DFT results

When ordered Ge₀.₇Si₀.₃ in Cm is calculated with DFT (PBE), the computed widest gap near the Fermi level is 0.355 eV and the computed gap between filled and empty levels is 0.355 eV. We ran DFT-LDA on Mg substituting for Sb in pyrargyrite (Ag3SbS3) in R3c (1 in 4) and found that its computed widest gap near the Fermi level is 0.989 eV and its computed gap between filled and empty levels is 0.000 eV. Experiment gives undoped Ag3SbS3 (pyrargite, R3c) an optical gap of 1.93 eV (single crystal, 300 K, absorption edge). When Sb incorporated on the Te sublattice (next to 3 Hg and 1 Zn) in Cd₂HgZnTe₄ in P3m1 (1 in 16) is calculated with r2SCAN meta-GGA, the computed widest gap near the Fermi level is 0.496 eV and the computed gap between filled and empty levels is 0.000 eV. When a neutral Ga-on-Se antisite defect (site 5 of 6) in a sheet of In₅GaSe₆ (36-atom cell) is calculated with r2SCAN meta-GGA, the computed widest gap near the Fermi level is 0.693 eV and the computed gap between filled and empty levels is 0.080 eV. We ran HSE06 hybrid DFT on YAgF4 in R-3m and found that its computed widest gap near the Fermi level is 4.407 eV and its computed gap between filled and empty levels is 4.407 eV. We ran DFT (PBEsol) on P substituting for S (next to 2 Ga and 1 In) in InGaS2 in Pmn21 (1 in 16) and found that its computed widest gap near the Fermi level is 0.964 eV and its computed gap between filled and empty levels is 0.000 eV. When InP in I-4m2 (under +2% of biaxial strain in the (001) plane) is calculated with LAK, the computed widest gap near the Fermi level is 1.436 eV and the computed gap between filled and empty levels is 1.436 eV. In experiments on unstrained InP (sphalerite, F-43m), the band gap is 1.3 eV. When Pd incorporated on the Ti sublattice (6-fold site) in HfZrTi₂O₈ in Cm (16.7% Pd) is calculated with r2SCAN meta-GGA, the computed widest gap near the Fermi level is 1.930 eV and the computed gap between filled and empty levels is 1.930 eV. We ran optB86b-vdW on Ga incorporated on the Ti sublattice in orthorhombic perovskite barium titanate (25% Ga) and found that its computed widest gap near the Fermi level is 2.499 eV and its computed gap between filled and empty levels is 0.000 eV. In the lab, undoped BaTiO3 (perovskite, P4mm) shows a band gap of 3.3 eV (approximate). When In₃GaP₂As₂ in Pm is calculated with HSE06 hybrid DFT, the computed widest gap near the Fermi level is 0.725 eV and the computed gap between filled and empty levels is 0.725 eV. When NiO (nickel oxide) in R3̄m is calculated with HSE06 hybrid DFT (remark: doubtful: the step to a band edge, which was taken from another method's bands, may not hold here), the computed widest gap near the Fermi level is 4.514 eV and the computed gap between filled and empty levels is 4.514 eV. Measurements on NiO (R-3m) find a band gap of 4.0 eV (powder, O K-edge x-ray emission and absorption). When a neutral N-site vacancy (site 1 of 2) in Li₁₆Nb₂N₈O in R3̄ (27-atom cell) is calculated with DFT (PBEsol) (remark: doubtful), the computed widest gap near the Fermi level is 1.429 eV. We ran DFT (PBEsol) on neutral interstitial H in tetragonal potassium bifluoride (32-atom cell) (remark: doubtful: the cell's symmetry or starting geometry may have kept it from a lower structure) and found that its computed widest gap near the Fermi level is 6.718 eV and its computed gap between filled and empty levels is 0.000 eV. We ran HSE03 on Cl incorporated on the Se sublattice in MoSSe in P6̄m2 (1 in 8) and found that its computed widest gap near the Fermi level is 0.872 eV, its computed gap between filled and empty levels is 0.000 eV, its net spin moment of the cell is 1 μB and its largest spin moment on one atom is 0.190 μB. In experiments on MoSSe (P3m1), the optical gap is 1.68 eV (film, 1 layer, photoluminescence). When P substituting for O (next to 2 Cd and 4 Mg) in Mg2CdO3 in C2/m (8.33% P) is calculated with vdW-DF, the computed widest gap near the Fermi level is 0.212 eV and the computed gap between filled and empty levels is 0.000 eV. We ran DFT-LDA on Ta substituting for Hf (site 2 of 2) in Hf2GeSiO8 in I-4 (1 in 4) and found that its computed widest gap near the Fermi level is 3.336 eV and its computed gap between filled and empty levels is 0.246 eV. We ran PBE0 on In₂Ga₂S₂TeSe in P31m and found that its computed widest gap near the Fermi level is 1.431 eV and its computed gap between filled and empty levels is 1.431 eV. When neutral H in an interstitial position in SiO₂ (silica) in Pna2₁ (24-atom cell) is calculated with PBEsol+D3(BJ), the computed widest gap near the Fermi level is 3.518 eV and the computed gap between filled and empty levels is 3.518 eV. Experimentally, undoped SiO2 (amorphous, fused silica) has a band gap of 9.0 eV (298 K). When a neutral N-site vacancy (site 6 of 8) in SnGeSi₄N₈ in Pm (28-atom cell) is calculated with DFT (PBEsol), the computed widest gap near the Fermi level is 1.162 eV and the computed gap between filled and empty levels is 0.000 eV. When InAl₆P₅As₂ in Imm2 is calculated with rSCAN, the computed widest gap near the Fermi level is 1.509 eV and the computed gap between filled and empty levels is 1.509 eV. We ran PBE0@PBE on Te incorporated on the S sublattice in Cd₃SeS₂ in Imm2 (1 in 10) and found that its computed widest gap near the Fermi level is 2.470 eV and its computed gap between filled and empty levels is 2.470 eV. When C substituting for N (site 3 of 8) in GeSi2N4 in Pm (12.5% C) is calculated with HSE06@PBE, the computed widest gap near the Fermi level is 1.883 eV, the computed gap between filled and empty levels is 1.479 eV, the net spin moment of the cell is 1 μB and the largest spin moment on one atom is 0.225 μB. When F incorporated on the O sublattice (site 2 of 3) in MgSiO₃ (magnesium metasilicate) in C2/m (1 in 18) is calculated with DFT-LDA, the computed widest gap near the Fermi level is 3.646 eV and the computed gap between filled and empty levels is 0.000 eV. Experiment gives undoped MgSiO3 (enstatite, Pbca) a band gap of 8.8 eV (300 K, normal-incidence specular reflectance). We ran HSE06@PBE on GeSi₅ in P1̄ and found that its computed widest gap near the Fermi level is 1.145 eV and its computed gap between filled and empty levels is 1.145 eV. We ran HSE03 on NaLiTaNbO₆ in R3 and found that its computed widest gap near the Fermi level is 4.460 eV and its computed gap between filled and empty levels is 4.460 eV. We ran DFT-LDA on ordered Cd₀.₅Zn₀.₅O in P3m1 and found that its computed widest gap near the Fermi level is 0.358 eV and its computed gap between filled and empty levels is 0.000 eV. We ran rVV10 on C incorporated on the P sublattice in TiPBr in P3m1 (1 in 9) and found that its computed widest gap near the Fermi level is 1.086 eV and its computed gap between filled and empty levels is 0.000 eV. When a neutral Se vacancy in Zn3SeTe2 in I-4m2 (30-atom cell) is calculated with PBE+D3(BJ), the computed widest gap near the Fermi level is 1.512 eV and the computed gap between filled and empty levels is 1.512 eV. We ran PW91 on 4H-silicon carbide in P6₃mc (under -1% of biaxial strain in the (0001) plane) and found that its computed widest gap near the Fermi level is 2.178 eV and its computed gap between filled and empty levels is 2.178 eV. In the lab, unstrained SiC (4H, P63mc) shows a band gap of 3.26 eV (below 5 K). When a neutral Y-site vacancy in YTaO₄ (yttrium tantalate) in P2₁ (24-atom cell) is calculated with PBE0@PBE, the computed widest gap near the Fermi level is 3.227 eV, the computed gap between filled and empty levels is 2.162 eV, the net spin moment of the cell is 1 μB and the largest spin moment on one atom is 0.239 μB. When undoped YTaO4 (phase not stated) is measured, the optical gap is 5.2 eV (luminescence excitation spectrum). When a neutral Se-site vacancy (site 1 of 4) in ordered GaSe₀.₅S₀.₅ in P3m1 (48-atom cell) is calculated with HSE06@PBE, the computed widest gap near the Fermi level is 1.131 eV and the computed gap between filled and empty levels is 1.131 eV. We ran r2SCAN meta-GGA on ordered Sn₀.₅Si₀.₅O₂ in P2₁ and found that its computed widest gap near the Fermi level is 3.010 eV and its computed gap between filled and empty levels is 3.010 eV.